Calculated properties

CoCuAl in P3m1, (11-20) surface, 6.7 Å film by EAM (force field) => surface energy γ 1.6 J m-2
IrAl in R-3m, no. 166, neutral Al_Ir center, 32-atom cell, Al-rich by r2SCAN => defect formation energy -0.5 eV
MoOSe in P213, no. 198 by PBEsol => unit-cell edge length a 5.562 Å, ρ 7.370 g cm⁻³, average distance from each atom to its closest neighbor 2.232 Å, minimum interatomic distance 2.057 Å
zincblende CdSe in F-43m, no. 216 by LDA => calculated largest gap near EF 0.557 eV, calculated HOMO-LUMO energy gap ΔEHL 0.557 eV; vs experiment: band gap = 1.7 eV (sphalerite, 300 K, direct)
Si3GeO8 in C2, neutral Si vacancy (site 1 of 2), 24-atom cell by PBEsol => net spin magnetic moment per cell 4 μ_B, maximum spin magnetic moment on a single atom 0.590 μ_B
alpha-ZrSi, (010) slab, 9.5 Å film by PBE => surface energy γ 1.8 J m-2
SnRbCsI6 in F-43m, no. 216 by PET-OMAD-S (machine-learned potential) => G_Hill 6.21 GPa, Young's modulus (Voigt–Reuss–Hill average) 15.87 GPa, maximum phonon frequency at Γ (simulation cell) 161.1 cm⁻¹, isotropic Poisson ratio (VRH) 0.279
PtRh in P4/mmm, no. 123, neutral Pt_Rh center, 32-atom cell, Rh-rich by PBE => defect formation energy 0.1 eV
4H(b)-TaSe2 by r2SCAN (remark: doubtful: it includes the strain energy of another functional's geometry) => ΔHf -0.9 eV per atom
stishovite (SiO2) in P42/mnm, no. 136, P_O center, under -3.6% of biaxial strain in the (001) plane, 1 in 16 by PBE0@PBE (remark: doubtful) => calculated largest gap near EF 2.500 eV; vs experiment: undoped SiO2 (P42/mnm): optical gap = 8.75 eV (single crystal, 290 K, optical absorption threshold)
SnMg2SiN4 in I-4, no. 82, In_Si center, 1 in 4 by LAK => net spin magnetic moment per cell 1 μ_B, maximum spin magnetic moment on a single atom 0.137 μ_B
TiNiO3 in R3c, no. 161 by r2SCAN (remark: not the ground state) => magnetic moment per atom 0.4 μB/atom; vs experiment: TiNiO3 (R-3): saturation moment per atom = 0.446 μB (in a saturating field, 1.5 K, pulsed-field magnetisation)
HfSiO4 in Cmmm, no. 65, (010) slab, 9.7 Å film by HSE06@PBE => IP 8.0 eV
ZnCdGe2P4 in I-4, In substituting for Cd, 1 in 4 by AM05 (remark: doubtful: it includes the strain energy of another functional's geometry) => ΔE_sub 0.6 eV
SiGe in P-6m2, no. 187 by HSE06@PBE => calculated band gap Eg 0.9 eV; vs experiment: Si0.5Ge0.5 (alloy, amorphous): optical gap = 1.45 eV (film, hydrogenated a-Si,Ge:H, about 50 at.% Ge, glow discharge, Tauc plot)
Cs3Rb5O4 in Cm by PBEsol (remark: doubtful) => direction-averaged hole mass mh (harmonic mean) 2.996 m0
LiAg3O2 in R-3m by PBEsol => mean atomic volume 16 Å^3/atom; vs experiment: LiAg3O2 (Ibam): volume = 14.10 Å³/atom (diffraction)
CuPd3 in I4/mmm, no. 139, neutral V_Pd center (site 1 of 2), 32-atom cell by r2SCAN (remark: doubtful) => DOS near EF (about ±0.4 eV) 0.980 states/eV per atom
AlInN2 in P3m1, no. 156, C_N center (next to 4 Al), 6.25% C by PBE => unit-cell edge length a 3.364 Å, c 10.94 Å, doped-site bond distance d_avg, averaged over the 4 nearest neighbours 2.025 Å, change in cell volume per atom 1.019 %
Ga3As2P in I-4m2, no. 119, C_As center, 1 in 10 by r2SCAN => unit-cell edge length a 3.910 Å, c 16.48 Å, doped-site bond distance d_avg, averaged over the 4 nearest neighbours 2.022 Å, change in cell volume per atom -4.032 %
Ga2AlLi3O6 in C2/m, no. 12 by PBE => mean atomic volume 9 Å^3/atom
Al4InSb5 in P1, no. 1 by r2SCAN => calculated largest gap near EF 1.208 eV, calculated HOMO-LUMO energy gap ΔEHL 1.208 eV
BiSb3S2Te4 in Cm, no. 8, (010) slab, 6.3 Å film by HSE03 (remark: doubtful: the cells may differ in a second way, such as a distortion that only some of them made, so their differences needn't come from the stated change) => calculated direct gap Eg,dir 0.253 eV
beta-SnF2 in P212121, (001) surface, 12.4 Å film by HSE06@PBE (remark: doubtful: the cells may differ in a second way, such as a distortion that only some of them made, so their differences needn't come from the stated change) => IP 6.3 eV
Zn5CdO6 in P3m1, no. 156, P_O center (site 4 of 6), 1 in 18 by LDA (remark: doubtful: it includes the strain energy of another functional's geometry) => ΔE_sub 4.9 eV
Ti2ZrPb3O9 in Cm, no. 8, F_O center (site 3 of 6), 1 in 18 by LDA => unit-cell edge length a 9.871 Å, length of lattice vector b 5.601 Å, c 6.923 Å, doped-site bond distance d_avg, averaged over the 2 nearest neighbours 2.196 Å, change in cell volume per atom 0.558 %
2H-WS2, 2D slab, 1 layer by r2SCAN+D3(BJ) => average distance from each atom to its closest neighbor 2.407 Å, thickness d from the bottommost to the topmost atom 3.124 Å, unit-cell edge length a 3.172 Å
Ge3Si3N8 in R3, Se substituting for N (next to 3 Ge), 1 in 16 by PBEsol => unit-cell edge length a 9.550 Å, c 5.866 Å, doped-site bond distance d_avg, averaged over the 3 nearest neighbours 2.304 Å, change in cell volume per atom 5.813 %
Ga5InP6 in Cm, no. 8 by PBE+D3 => calculated band gap Eg 1.5 eV
GaAlAs2 in Cm, (010) surface, 10.1 Å film by PBEsol => IP 5.2 eV
InAgK2Cl6 in Fm-3m, no. 225 by PBE => calculated band gap Eg 0.9 eV
Nb2VCN2 in I4/mmm, (001) surface, 6.7 Å film by PBEsol => DOS near EF (about ±0.2 eV) 0.626 states/eV per atom